Calculations on In3Al2GaN6 [P31m] with PET-OMat-S (machine-learned potential) yield a volume per atom of 13 Å3/atom. Calculations on MgZnO2 [R-3m] with DFT (PBEsol) yield a volume per atom of 10 Å3/atom. Calculations on YCd4SbS3O [Pmmm] with DFT (PBE) yield a volume per atom of 24 Å3/atom. Calculations on Au with DFT (PBEsol) yield a volume per atom of 17 Å3/atom. As measured, Au (Fm-3m) has a volume of 16.96 Å³/atom (diffraction). Calculations on cubic perovskite CsHgF3 with DFT (PBE) yield a volume per atom of 20 Å3/atom. Experimentally, it has a volume of 19.09 Å³/atom (diffraction). Calculations on SnSiO4 [I41md] with PBE+D3(BJ) yield a volume per atom of 10 Å3/atom. With GFN1-xTB (tight binding), we obtain for Ge3Si [Cm] a volume per atom of 24 Å3/atom. Calculations on SnGeBi2Te5 [P1] with DFT (PBEsol) yield a volume per atom of 32 Å3/atom.